Calculated properties

PbSnO2 in Cmc21; r2SCAN+rVV10; calculated band gap Eg: 1.8 eV
GaPSe4 in I-4, -3.6% biaxial strain in the (001) plane; HSE06@PBE; calculated band gap Eg: 2.2 eV
SnHg₄GeSe₈ in C2, monoclinic, uniaxial strain ε = +1.2% along [010]; HSE06@PBE; calculated band gap Eg: 1.0 eV
Ni₂Zr in Fd-3m, cubic; r2SCAN+rVV10; calculated band gap Eg: 0.0 eV
spinel NbZnLiO₄, ε = +1.6% along [001], all other strain components zero; DFT (PBEsol); calculated band gap Eg: 2.9 eV
Ti₃Sr₂BaO₉ in P4/mmm, tetragonal, uniaxial strain ε = +3% along [110]; LAK; calculated band gap Eg: 2.3 eV
HfTiO4 in P21/m; DFT (r2SCAN); calculated band gap Eg: 4.0 eV [experiment: HfTiO4 (orthorhombic, Pbcn): optical gap = 3.42 eV (film, annealed, indirect allowed transition, XPS Hf:Ti 0.38:0.62, optical absorption)]
matlockite-type BaFBr in P4/nmm, tetragonal; HSE06@PBE; calculated band gap Eg: 6.1 eV [experiment: band gap = 8.3 eV (excitation spectrum threshold)]
Zr₂GeO₃ in P-6m2, hexagonal; DFT (PBE); calculated band gap Eg: 0.0 eV
Ti₂LaLiO₆ in I-42m, tetragonal, at 4.5 GPa; DFT (r2SCAN); calculated band gap Eg: 2.6 eV
TiZrLaKO₆ in P2/m, monoclinic, at 4.5 GPa; DFT (PBE); calculated band gap Eg: 2.2 eV
wurtzite ZnS in P63mc, -1.5% biaxial strain in the (0001) plane; HSE06@PBE; calculated band gap Eg: 3.2 eV [experiment: unstrained ZnS (2H, P63mc): band gap = 3.91 eV (2 K, gap at Gamma)]
WSSe, sheet; DFT (PBE); calculated band gap Eg: 1.7 eV
GaAl₂InSe₆, two-dimensional crystal, under an in-plane biaxial strain of +3.6%; hybrid DFT (HSE06); calculated band gap Eg: 1.3 eV
NiCo₃Si₈ in Pmmm, orthorhombic, (001) plane strained biaxially by +2%; DFT (LDA); calculated band gap Eg: 0.0 eV
InSc₂YN₄ in I4/mmm, tetragonal; DFT (r2SCAN); calculated band gap Eg: 1.0 eV